Calculated properties

With PBE0@PBE, we obtain for the (10-10) surface of wurtzite AlP in P63mc (13.4 Å film) a calculated smallest direct gap of 3.356 eV. As measured, bulk AlP (phase not stated) has a smallest direct gap of 3.62 eV (77 K).
Calculations on a free-standing 2D crystal of BN in #187 (4-layer-thick film) with rVV10 yield a calculated smallest direct gap of 4.428 eV. In the lab, BN (hexagonal (h-BN), P63/mmc) shows a smallest direct gap of 6.45 eV (film, doped, 300 K, photocurrent excitation spectroscopy).